{"formula": "O6RuSr2Ti", "sg": "#123", "case": "+3% uniaxial strain along [100]", "xc": "DFT (PBE)", "cell length c [Å]": 3.869, "ρ [g/cc]": 5.611, "mean distance to the closest neighbouring atom [Å]": 2.124, "minimum first-shell distance around O [Å]": 1.934, "d_max from O to its first coordination shell [Å]": 2.024, "⟨ε⊥⟩ [%]": -0.751}
{"formula": "Ag3Cu3N2", "sg": "#115", "case": "-0.75% uniaxial strain along [110]", "xc": "DFT (PBE)", "volume [A^3/atom]": 17}
{"formula": "hexagonal Mg2Ni", "case": "+1.2% biaxial strain in the (11-20) plane", "xc": "DFT (PBE)", "theoretical bandgap [eV]": 0.0}
{"formula": "As3In6PSb2", "sg": "#156", "case": "+2.4% biaxial strain in the (0001) plane", "xc": "SevenNet-0 (machine-learned potential)", "volume [A^3/atom]": 25}
{"formula": "MnMoN2", "sg": "#187", "case": "+2% biaxial strain in the (11-20) plane, other dimensions held", "xc": "SevenNet-l3i5 (machine-learned potential)", "strain energy [meV/atom]": 14.83, "avg. in-plane stress (+ = tension) [GPa]": 11.47}
{"formula": "cubic double perovskite CoFeO6Sr2", "xc": "SCAN", "net magnetization [μB per atom]": 0.6, "measured": "SrFe0.5Co0.5O3 (alloy, Pm-3m): saturation moment per atom = 0.604 μB"}
{"formula": "Mg4SSeTe2", "sg": "#6", "xc": "DFT (PBE)", "formation energy from the elements [eV atom⁻¹]": -1.1}
{"formula": "LiZnPSe4", "sg": "I-4", "case": "on the lattice of LiZnPS4", "xc": "mBJ", "harmonic mean of the directional hole effective masses [mₑ]": 0.632}
{"formula": "Sr3VMnO8", "sg": "R3m", "case": "+2% biaxial strain in the (0001) plane", "xc": "DFT (PBEsol)", "lattice constant a [Å]": 5.646, "cell length c [Å]": 19.86, "ρ [g/cc]": 4.514, "mean distance to the closest neighbouring atom [Å]": 1.873, "minimum first-shell distance around V [Å]": 1.688, "d_max from V to its first coordination shell [Å]": 1.721}
{"formula": "Hf3N8Si3", "sg": "#146", "case": "+1.5% uniaxial strain along [0001]", "xc": "DFT (PBE)", "harmonic mean of the directional hole effective masses [mₑ]": 2.059, "strain energy [meV/atom]": 2.605, "uniaxial stress σ (positive in tension) [GPa]": 4.795}
{"formula": "ordered Hg0.5Zn0.5Se", "sg": "#156", "xc": "MACE-MPA-0+D3(BJ) (machine-learned potential)", "remark": "without LO-TO splitting", "ω_max(Γ) [cm⁻¹]": 202}
{"formula": "B2InN2P", "sg": "#38", "xc": "mBJ", "harmonic mean of the directional hole effective masses [mₑ]": 1.504}
{"formula": "HfSiO4", "sg": "F-43m", "case": "-3.6% uniaxial strain along [111]", "xc": "r2SCAN+SOC", "volume [A^3/atom]": 23, "measured": "unstrained HfSiO4 (I41/amd): volume = 10.73 Å³/atom (diffraction)"}
{"formula": "anti-Ruddlesden–Popper Ca4As2O", "sg": "I4/mmm", "case": "+2% uniaxial strain along [001]", "xc": "PBE+D3", "theoretical bandgap [eV]": 1.3}
{"formula": "Cu2Ru", "sg": "#225", "xc": "DFT (PBEsol)", "largest local magnetic moment (spin contribution) [Bohr magnetons]": 1.200}
{"formula": "BaClF", "sg": "#129", "case": "-1.5% biaxial strain in the (100) plane, other dimensions held", "xc": "DFT (PBEsol)", "total (electronic + ionic) dielectric constant": 8}
{"formula": "NbMo3Se8", "sg": "Pmm2", "case": "+3% uniaxial strain along [001]", "xc": "DFT (LDA)", "remark": "doubtful", "electronic DOS in a window of about ±0.4 eV centered on the Fermi energy [states/eV per atom]": 0.271}
{"formula": "Ca3Hg2", "sg": "#127", "case": "+1.5% biaxial strain in the (110) plane, other dimensions held", "xc": "DFT (PBE)", "electronic DOS in a window of about ±0.2 eV centered on the Fermi energy [states/eV per atom]": 0.809, "strain energy [meV/atom]": 2.948, "avg. in-plane stress (+ = tension) [GPa]": 0.965}
{"formula": "Al2Co2NiPt", "sg": "#115", "xc": "DFT (PBEsol)", "net magnetization [μB per atom]": 0.6}
{"formula": "HfZrTi2N4", "sg": "Cmme", "xc": "PW91", "remark": "doubtful: it includes the strain energy of another functional's geometry", "total energy with respect to the I-4m2-ordered phase [meV/atom]": -5.437}
{"formula": "ordered In0.25Ga0.75Se", "sg": "#156", "xc": "PET-MAD-S 1.6+D3(BJ) (machine-learned potential)", "bulk modulus [GPa]": 32}
{"formula": "CdS5SeZn5", "sg": "#156", "case": "+2% biaxial strain in the (11-20) plane", "xc": "DFT (PBE)", "volume [A^3/atom]": 22}
{"formula": "ordered CoGa0.5Al0.5", "sg": "#123", "case": "-0.8% biaxial strain in the (100) plane", "xc": "DFT (PBE)", "cell length c [Å]": 5.672, "ρ [g/cc]": 7.611, "mean distance to the closest neighbouring atom [Å]": 2.477, "minimum first-shell distance around Co [Å]": 2.476, "d_max from Co to its first coordination shell [Å]": 2.480, "strain component in the direction normal to (100) [%]": 1.061}
{"formula": "Re3Mn3Sn2", "sg": "Pm", "xc": "DFT (PBE)", "remark": "doubtful", "volume [A^3/atom]": 16}
{"formula": "ordered Sn0.25Si0.25Ge0.5", "sg": "#8", "case": "+2% biaxial strain in the (001) plane", "xc": "DFT (r2SCAN)", "d_max from Si to its first coordination shell [Å]": 2.485, "strain component in the direction normal to (001) [%]": -1.202}
{"formula": "O6Pb2SnZr", "sg": "#107", "case": "+1% biaxial strain in the (001) plane, other dimensions held", "xc": "HSE03", "theoretical bandgap [eV]": 3.4}
{"formula": "zinc-blende CuCl", "sg": "F-43m", "case": "started as zinc blende", "xc": "RPBE", "volume [A^3/atom]": 21, "measured": "volume = 19.90 Å³/atom (diffraction)"}
{"formula": "GeSb2Se2Te2", "sg": "#166", "case": "-1.5% biaxial strain in the (0001) plane", "xc": "DFT (r2SCAN)", "lattice constant a [Å]": 4.092, "cell length c [Å]": 38.98, "ρ [g/cc]": 6.429, "mean distance to the closest neighbouring atom [Å]": 2.891, "minimum first-shell distance around Ge [Å]": 2.789, "d_max from Ge to its first coordination shell [Å]": 2.789}
{"formula": "Ge2Si2Ti3V", "sg": "#6", "xc": "PET-OMAD-S (machine-learned potential)", "bulk modulus [GPa]": 145}
{"formula": "zinc-blende Si0.5Ge0.5", "xc": "SCAN", "remark": "doubtful: it includes the strain energy of another functional's geometry", "E − E(R3m) [meV/atom]": 2.84}
{"formula": "Ge2MgO6Zn", "sg": "#146", "case": "+1% biaxial strain in the (0001) plane", "xc": "rigid-ion Morse (force field)", "strain energy [meV/atom]": 2.879, "avg. in-plane stress (+ = tension) [GPa]": 4.640}
{"formula": "pyrite-type RuS2", "xc": "DFT (PBE)", "Hill-averaged Poisson ratio": 0.214, "longitudinal sound velocity vl (polycrystalline) [km s⁻¹]": 7.433, "aggregate shear-wave velocity VS [km s⁻¹]": 4.481, "elastic-constant Debye temperature TD [K]": 597.9}